SevenNet-0 (machine-learned potential) gives Cs3SO4F (P-43m) a shear modulus (Hill average) of 10.48 GPa, a Young's modulus (Hill average) of 27.40 GPa, an elastic constant C11 of 36.94 GPa, an elastic constant C12 of 16.98 GPa, an elastic constant C44 of 10.83 GPa and a Poisson's ratio (Hill average) of 0.307.
hybrid DFT (HSE06) predicts that tetragonal Cd2BeS2Te (No. 119) has a density of 4.909 g/cm³, a mean distance to the nearest neighbour of 2.430 Å, a lattice constant a of 4.021 Å, a lattice constant c of 17.81 Å and a mean distance from the Be site to its 4 nearest neighbours of 2.244 Å.
r2SCAN+rVV10+SOC gives orthorhombic Cs4Au2BiSb (No. 38) a volume of 41.4 Å³/atom.
DFT-PBEsol gives trigonal Hf3NbGa2N2 (No. 156) an energy of formation of -1.12 eV/atom.
rev-vdW-DF2 predicts that RhCuTe4 (P2/m) (-0.8% uniaxial strain along [100]) has a computed band gap of 0.00 eV.
DFT (r2SCAN) gives trigonal In5AlAs2Sb4 (No. 156) (using the Ga5AlAs2Sb4 cell parameters) a mean distance to the nearest neighbour of 2.568 Å and a mean distance from the In site to its 4 nearest neighbours of 2.609 Å.
DFT (r2SCAN) gives tetragonal ordered Rb2S0.5Se0.5 (No. 123) a lattice constant a of 5.589 Å, a lattice constant c of 7.920 Å, a density of 3.040 g/cm³, a mean distance to the nearest neighbour of 3.404 Å, a shortest distance from Rb to its first shell of neighbours of 3.393 Å and a longest distance from Rb to its first shell of neighbours of 4.071 Å.
MACE-MPA-0 (machine-learned potential) gives monoclinic Ni2TaPO7 (No. 8) (remark: not the ground state; without LO-TO splitting) a top optical phonon of 1038 cm-1.
DFT-PBEsol gives cubic AgCr4NiTe8 (No. 216) a net moment of 0.75 μB/atom.
DFT (LDA) gives trigonal CsPbTlCl6 (No. 149) a computed smallest direct gap of 2.155 eV.
DFT (r2SCAN) predicts that hexagonal NaAlAsH (No. 186) (at 6 GPa) has a static permittivity of 8.7.
DFT (LDA) gives hexagonal TiCoGe (No. 189) (under uniaxial strain of -3.6% in the [11-20] direction, other dimensions fixed) a net moment of 0.00 μB/atom.
DFT (r2SCAN) gives triclinic Ba4Ca4Ga3Sn (No. 1) a density of 3.881 g/cm³, a mean distance to the nearest neighbour of 3.253 Å, a lattice constant a of 7.676 Å, a lattice constant b of 7.942 Å, a lattice constant c of 8.799 Å and a mean distance from Ga to its 11 nearest neighbours of 3.444 Å.
AM05 gives tetragonal Ti2AuAg3 (No. 99) (remark: doubtful: it includes the strain energy of another functional's geometry) an energy of formation of -0.10 eV/atom.
DFT (r2SCAN) gives rhombohedral Na3InI6 (No. 148) a mean electron mass of 0.60 m_e.
hybrid DFT (HSE06) gives orthorhombic ordered Mo1.5W0.5N (No. 25) a density of states within about 0.4 eV of the Fermi level of 0.295 states/eV per atom, a highest zone-centre vibration of the computed cell of 618.5 cm⁻¹ and an energy of mixing from Mo2N and W2N in the Pmmn structure of -11.04 meV/atom.
hybrid DFT (HSE06) predicts that GdAsO4 (I41/amd) (+2.25% shear strain between [110] and [001]) has a computed band gap of 6.06 eV.
DFT-PBEsol gives rhombohedral ScCd2BiO6 (No. 146) a hole mass (harmonic mean over directions) of 2.534 m_e, a shear modulus (Hill average) of 62.13 GPa, a Young's modulus (Hill average) of 163.4 GPa, an elastic constant C11 of 261.1 GPa and an elastic constant C12 of 132.0 GPa.
hybrid DFT (HSE06) gives BeSnPAs (I212121) a computed band gap of 1.40 eV.
RPA@r2SCAN gives K2TeI4 (I4/mmm) an energy of formation of -1.14 eV/atom.
In the lab, CdSe (P63mc) shows a volume of 28.05 Å³/atom (diffraction). PET-MAD-S 1.6 (machine-learned potential) gives CdSe (Fm-3m) a volume of 22.9 Å³/atom.
PET-OMat-S+D3(BJ) (machine-learned potential) predicts that cubic BeMg3S4 (No. 215) has an energy of formation of -1.37 eV/atom.
Experiment gives unstrained CdTe (F-43m) an electronic permittivity of 7.13, a thermal conductivity of 6.28 W/(m K) (lattice part) and a refractive index of 2.67 (at 2000 nm). DFT (r2SCAN) predicts that zinc-blende cadmium telluride (sheared by +1.12% between the [001] and [110] axes) (remark: doubtful) has a mean electronic relative permittivity of 7.529, a mean lattice thermal conductivity at 300 K of 6.495 W/(m K), a mean lattice thermal conductivity at 300 K with a single isotope of each element of 6.632 W/(m K) and a long-wavelength refractive index (mean over directions) of 2.744.
PET-OMAD-S (machine-learned potential) gives monoclinic WTiN (No. 10) a volume of 11.9 Å³/atom.